tetragonal PbGe₃ [P4̄m2] by PBEsol → V/N 27 Å3/atom
Ba2IrO4 [I4/mmm] by r²SCAN → V/N 15 Å3/atom
ZrPdCuTl [F-43m] by r²SCAN → V/N 17 Å3/atom
Ni2MnFe [P4/mmm] by MACE-MPA-0 (machine-learned potential) → V/N 12 Å3/atom
B2 TaRu [Pm3̄m], at 4.5 GPa by r2SCAN-L → V/N 16 Å3/atom [observed: TaRu (Pm-3m) at ambient pressure: volume = 16.19 Å³/atom (diffraction)]
rhombohedral PdNi₃GeSi₃ [R3], +1% uniaxial strain along [11-20] by SevenNet-0 (machine-learned potential) → V/N 13 Å3/atom
Pb2SnS3 [I4/mmm] by PBEsol → V/N 25 Å3/atom
Ga5AlAs4Sb2 [P3m1] by PBEsol → V/N 25 Å3/atom